formula; space group; case; measured; theory; result
AlNb₄PtTa₂; Pmmm, No. 47; (120) surface; -; r2SCAN meta-GGA; E_vac − E_F 4.2 eV
ClGa₃Na₄O₁₂Ti₃; P4̄3n, No. 218; -; -; r2SCAN, static, by perturbation theory; "static powder d_eff 2.19 pm/V; largest static nonlinear optical coefficient d for parallel polarisations 2.99 pm/V"
Sc4SiB4S; P-6m2; (11-22) surface; -; r2SCAN meta-GGA; E_vac − E_F 3.0 eV
Al₆Ni₅O₁₄; C2/m, No. 12; -; -; Boltzmann equation in r2SCAN; "fractional contribution of intermode tunnelling to κ_ph at T = 300 K from the phonon Boltzmann equation in r2SCAN 4.17 %; mean relative phonon linewidth at 300 K (BTE, r2SCAN) 1.13 %"
AlGeN₄P; I2₁2₁2₁, No. 24; temperature: 300; -; HSE06 hybrid DFT; "lattice contribution to the thermal conductivity at 300 K, maximum over all directions (Boltzmann transport, HSE06) 77.06 W/(m K); average isotopically pure lattice thermal conductivity at 300 K (BTE, HSE06) 78.75 W/(m K); Γ_4ph/Γ_total of heat-carrying modes (300 K, BTE, HSE06) 1.3 %; Λ at κ_cum/κ_L = 0.5 (HSE06 phonon BTE, 300 K) 331.0 nm; BTE-calculated a-axis lattice thermal conductivity κ_L at T = 300 K at the HSE06 level 65.04 W/(m K); lattice thermal conductivity along the b axis at 300 K from the Boltzmann transport equation with HSE06 77.06 W/(m K)"
MgPo; R3̄m, No. 166; temperature: 300; -; Boltzmann equation in r2SCAN+rVV10; "average lattice thermal conductivity at 300 K from the Boltzmann transport equation with r2SCAN 1.67 W/(m K); lattice thermal conductivity along the least conductive direction at 300 K (BTE, r2SCAN) 1.57 W/(m K); κ_L anisotropy (max/min) at 300 K from the r²SCAN phonon BTE 1.18; mean relative phonon linewidth at 300 K (BTE, r2SCAN) 7.49 %; fractional contribution of intermode tunnelling to κ_ph at T = 300 K from the phonon Boltzmann equation in r2SCAN 10.38 %"
SbSe; P2₁/m, No. 11; temperature: 600, bands: hse06, carriers: electrons, doping: 19; -; strained cells' stresses (r2SCAN+rVV10); input longitudinal modulus for the AMSET calculation 45 GPa
AlCsMgP₂; Cccm, No. 66; temperature: 300; -; r2SCAN meta-GGA; "maximum directional lattice thermal conductivity at 300 K from the Boltzmann transport equation with r2SCAN 6.71 W/(m K); lattice contribution to the thermal conductivity at 300 K (directional average, single isotope per element, r2SCAN + BTE) 4.58 W/(m K); four-phonon scattering fraction for heat-carrying modes at 300 K from the Boltzmann transport equation with r2SCAN 13.9 %; mean free path above which phonons carry half of the heat at 300 K (Boltzmann transport, r²SCAN) 10.9 nm; phononic thermal conductivity κ_ph parallel to the crystallographic a axis at 300 K from the BTE at the r2SCAN level 1.22 W/(m K); BTE-calculated b-direction phonon thermal conductivity κ_ph at 300 K in r2SCAN 5.52 W/(m K)"
H₆NO₄P; P2₁2₁2₁, No. 19; -; -; r2SCAN+rVV10; net magnetization 0.0 μB/atom
NiPt₇Si₈; Pm, No. 6; -; -; r2SCAN, harmonic; "minimum optical phonon frequency at q = 0 (r2SCAN, imaginary given as negative) 21 cm-1; max. phonon frequency at q = 0 (r2SCAN, without NAC) 430 cm-1; lowest r2SCAN phonon frequency at zone-boundary points q = G/2 (negative if imaginary) 36 cm-1; r2SCAN most negative phonon frequency (0 if no imaginary modes) 0 cm-1; highest phonon frequency calculated with r2SCAN 431 cm-1; ⟨ω_ph⟩ (r2SCAN) 211 cm-1"
Hg2SiSe4; I41/a; -; -; r2SCAN+rVV10; net magnetization 0.0 μB/atom
perovskite CdO₃V; -; -; -; r2SCAN+U; average volume per atom 11 Å³ per atom
GaLi₃N₄Y₂; P3̄m1, No. 164; -; -; r2SCAN meta-GGA; calculated energy gap 2.1 eV
F₆Na₃V; Ia3̄, No. 206; -; F6Na3V (cryolite, P21/c): density 3.09 g/cm³ (powder); HSE06 hybrid DFT; "calculated direct band gap 3.65 eV; ρ 2.87 g/cc; energy above the convex hull of competing phases 13 meV per atom"
Ga3Rh5O12; R3; temperature: 300; -; r2SCAN meta-GGA; phonon thermal conductivity along the c axis at 300 K from r2SCAN Boltzmann transport calculations 23.77 W/(m K)
Mg₂N₂Ti; P3̄m1, No. 164; -; -; r2SCAN+rVV10; average volume per atom 12 Å³ per atom
AgLa₂Si₃; P6̄m2, No. 187; -; -; DFT (PBEsol); "ω_log 19.2 meV; clean-limit London penetration depth 71 nm; superconducting coherence length in the clean limit 46 nm; relative width of the superconducting gap distribution on the Fermi surface 77 %; product λ⟨ω²⟩ of EPC constant and mean square phonon frequency 524 meV²"
BaBiIn; P3m1, No. 156; -; -; a learned potential, on a structure that the potential relaxed and DFT didn't; "MLIP-relaxed volume (no DFT relaxation) 36.35 Å³ per atom; MLFF formation energy E_form of the MLFF-optimised structure without DFT re-optimisation -0.686 eV per atom; MLIP energy above competing phases (MLIP-relaxed structure, no DFT relaxation) 70 meV per atom"
In₃MgP₅Sn; Cm, No. 8; -; -; HSE06 hybrid DFT; calculated energy gap 1.2 eV
MgS₂V; R3̄m, No. 166; -; -; r2SCAN+rVV10; "shear modulus G 60 GPa; Young modulus 147 GPa"
NaSrCa2Nb4O12; Pmmn; -; -; r2SCAN meta-GGA; average volume per atom 12 Å³ per atom
AgIn₂SbTe₂; I4̄m2, No. 119; -; -; r2SCAN+rVV10; "phononic thermal conductivity κ_ph parallel to the crystallographic a axis at 300 K from the BTE at the r2SCAN level 2.50 W/(m K); BTE-calculated b-direction phonon thermal conductivity κ_ph at 300 K in r2SCAN 2.50 W/(m K); phonon thermal conductivity along the c axis at 300 K from r2SCAN Boltzmann transport calculations 1.55 W/(m K); mean free path above which phonons carry half of the heat at 300 K (Boltzmann transport, r²SCAN) 33.1 nm; lattice contribution to the thermal conductivity at 300 K (directional average, single isotope per element, r2SCAN + BTE) 2.19 W/(m K); four-phonon scattering fraction for heat-carrying modes at 300 K from the Boltzmann transport equation with r2SCAN 31.5 %"
AuBi₈Co₉Hf₄Sn₂Zr₆; P4̄, No. 81; -; -; r2SCAN meta-GGA; B_0 130 GPa
AlPS₃Zn₃; Amm2, No. 38; (010) surface; -; r2SCAN meta-GGA; surface energy 0.7 J/m^2
CsIn₅Te₈; P2, No. 3; -; -; r2SCAN+rVV10; energy above the convex hull of competing phases 21 meV per atom
In2Al3As5; I-4m2; -; -; r2SCANh; E_form -0.5 eV per atom
AlF₉O₂W₂; P4/m, No. 83; temperature: 300; -; Boltzmann equation in PET-MAD, on a structure that the potential relaxed and DFT didn't; "wave-like tunneling fraction of κ_L at 300 K from the Boltzmann transport equation with a machine learning potential 16.96 %; four-phonon scattering fraction for heat-carrying phonons at 300 K (BTE, MLIP) 17.6 %; MFP below which phonons contribute 50% of κ_lat at 300 K (ML potential, BTE) 3.1 nm; a-axis lattice thermal conductivity at 300 K (BTE, machine-learned potential) 1.66 W/(m K); lattice thermal conductivity along the b axis at 300 K from the Boltzmann transport equation with a machine-learning potential 1.66 W/(m K); lattice thermal conductivity along the c axis at 300 K (BTE, MLIP) 4.49 W/(m K)"
AgBrF₃HSr₃; Pmmn, No. 59; -; -; TASK; calculated energy gap 0.2 eV
GeLi₂MgO₄; Pmn2₁, No. 31; -; -; r2SCAN meta-GGA; E_form -2.4 eV per atom
alpha-AgAlO₂; -; -; AgAlO2 (P63/mmc): volume 11.09 Å³/atom (diffraction); r2SCAN+rVV10; average volume per atom 11 Å³ per atom
BaCaSi; Pnma, No. 62; -; -; r2SCAN meta-GGA; average volume per atom 33 Å³ per atom
Be₂N₂Zn; R3̄m, No. 166; -; -; HSE06 hybrid DFT; net magnetization 0.0 μB/atom